Simulation summary

Li₃AlO₃ (C222₁) by r2SCAN meta-GGA => shear elastic modulus 66 GPa, tensile modulus 163 GPa
CsHfAsSe (P21/m) by r2SCAN meta-GGA => magnetic moment 0.00 μ_B/atom
CsIn₃Br₆ (Pnnm) by r2SCAN+rVV10 => E_f -1.10 eV atom⁻¹
Bi₂TeS₂ (Pnma) by r2SCAN+D4 => mass density 7.11 g/cm3, signed distance to the hull of all other phases (positive above) 50 meV atom⁻¹
La₂NiO₄ (Cmce) by r2SCAN+U => E_f -3.04 eV atom⁻¹
LaAgBi10Ta4O28 (P1) by r2SCAN meta-GGA => K_0 103 GPa
Zn₂Fe₃RhO₈ (R3̄m), gap: HSE06, wavelength: 589, thickness: 500 by r2SCAN+U with independent particles and HSE06's gap, at 589 nm => refractive index at 589 nm (for photon energies below the direct gap) 2.39, birefringence Δn at 589 nm for a photon energy below the direct gap 0.143
orthorhombic Cu₄SnS₄ by r2SCAN meta-GGA => volume per atom 18.3 Å³/atom; vs experiment: Cu4SnS4 (P21/c): volume 18.66 Å³/atom (170 K, diffraction)
HfTa₂C₂ (R3̄m) by r2SCAN meta-GGA => E_f -0.86 eV atom⁻¹
VO2F·H2O (Pc) by r2SCAN+rVV10 => E_f -1.99 eV atom⁻¹
ScCo₃B₂ (P6/mmm), ISPIN = 1 by r2SCAN meta-GGA => K_0 239 GPa
TaMoAu (C2/m) by r2SCAN meta-GGA => E_f -0.06 eV atom⁻¹
Pt₂Br₃F₅ (P2/c) by r2SCAN+rVV10 => mass density 6.61 g/cm3, signed distance to the hull of all other phases (positive above) 24 meV atom⁻¹, cohesive energy 3.13 eV atom⁻¹
KZnAs (P4/nmm) by G0W0 with spin-orbit coupling => theoretical band gap E_g 0.97 eV
Na₇Mg₈CdOF₂₃ (Pm) by r2SCAN+rVV10 => stabilisation energy of the self-trapped hole relative to the delocalised hole 1.65 eV, depth of the in-gap state of the self-trapped hole 3.29 eV
MnPd₇ (Fm3̄m), (100) slab by r2SCAN meta-GGA => surface formation energy 1.76 J m⁻²
HfTaBC (Cmcm) by r2SCAN meta-GGA => volume per atom 12.0 Å³/atom
Ca2In2AlAs3Te (P63mc) by r2SCAN+rVV10 => mass density 4.75 g/cm3, cohesive energy 3.73 eV atom⁻¹
CrVO₅ (P2₁/m) by r2SCAN+U+rVV10 => shear elastic modulus 61 GPa, tensile modulus 149 GPa
Ba2CaZrH2O4 (P4/mbm) by r2SCAN meta-GGA => signed distance to the hull of all other phases (positive above) 43 meV atom⁻¹
PbHfO₃ (R3c) by HSE06 hybrid DFT => theoretical minimum direct energy gap 4.07 eV, theoretical band gap including spin-orbit coupling 3.78 eV; vs experiment: PbHfO3 (perovskite, Pbam): band gap 3.4 eV (optical measurement)
NiCu₂Al₃ (P3̄m1), temperature: 1000 by PET-MAD, by classical dynamics at 300 K => linear thermal expansion coefficient at 300 K from molecular dynamics with a universal interatomic potential 18.5 ppm/K
CuC2N3 (Cmcm), B on C's site by the study of a defect (r2SCAN+rVV10, against HSE06's band edges) => E_form (mid-gap Fermi level, growth conditions favoring the defect) 1.99 eV
Re2FeNi12Rh8B6 (Fm-3m) by r2SCAN meta-GGA => site magnetic moment (max.) 3.38 μ_B, spontaneous magnetization 0.32 T, abs(P(E_F)) 67 %, E(lowest non-FM order) − E(FM) 19 meV per magnetic atom
Li₂TcO₃F₃ (P31m) by r2SCAN meta-GGA => E_f -2.30 eV atom⁻¹
Ni₆PtO₈ (Fm3̄m) by r2SCAN meta-GGA => mass density 7.61 g/cm3, cohesive energy 4.79 eV atom⁻¹
KCuSe (P63/mmc), (11-24) surface by r2SCAN+rVV10 (remark: about 0.4 eV less on a face of like energy) => semilocal IP 3.07 eV, EA (semi-local DFT) 2.43 eV
antiperovskite Ni₃ZnN, face: (1 0 0), rich: N by r2SCAN meta-GGA => surface energy of the most stable (100) termination in the N-rich limit 1.11 J m⁻², WF of the (100) termination with the lowest surface energy at the N-rich chemical potential limit 4.94 eV
Tl₄Zr₂Si₃O₁₂ (R3̄c) by r2SCAN meta-GGA => mass density 6.91 g/cm3, signed distance to the hull of all other phases (positive above) 82 meV atom⁻¹, cohesive energy 5.77 eV atom⁻¹
Sr₃LaCu₂O₈ (Amm2) by r2SCAN meta-GGA => volume per atom 13.0 Å³/atom
W2ReGa (P4/nmm), (001) surface by r2SCAN meta-GGA => work function φ 3.57 eV
CsHf₂Sb₂N (P4/mmm) by r2SCAN meta-GGA => mass density 7.32 g/cm3, signed distance to the hull of all other phases (positive above) 59 meV atom⁻¹, cohesive energy 4.88 eV atom⁻¹, electronic density of states at the Fermi level N(E_F) 0.23 per eV per atom